First-principles data

HfZrC2 (space group Pmmn) by DFT (PBE) (remark: doubtful: it includes the strain energy of another functional's geometry) -> formation enthalpy -0.99 eV/atom
MgZnGeO₄ (space group I2₁2₁2₁), neutral Ge monovacancy (V_{Ge}), 28-atom simulation cell by DFT (PBE) -> total spin moment per cell 4 μB, maximum atom-resolved spin moment 0.668 μB
HfZrS₃Se (space group P3m1) by r²SCAN+D3(BJ) -> calculated largest Eg near the Fermi energy 0.850 eV, calculated highest occupied to lowest unoccupied eigenvalue gap 0.850 eV
(010)-oriented MgSn₂O₃ surface (space group P2₁/m), 6.0-Å-thick slab by PBE0@PBE -> calculated minimum direct band gap 2.770 eV
Al₈As₇Sb (space group C2) by DFT (PBEsol) -> bulk modulus B0 69 GPa
LaGa₂ (space group Imma) by DFT (PBEsol) -> V/N 22.2 A^3/atom; vs experiment: LaGa2 (P6/mmm): volume = 23.79 Å³/atom (diffraction)
(0001)-oriented GaInO₃ surface (space group R-3), 14.1-Å-thick slab by DFT (PBE) -> ionization energy 6.26 eV
LiAgBe₂P₂ (space group P4mm) by DFT (PBE) -> calculated density 3.890 g/cc, avg. NN distance rNN 2.346 Å, mean bond length at the Li site for 9-fold coordination 2.817 Å, mean bond length at the Ag site for 9-fold coordination 2.864 Å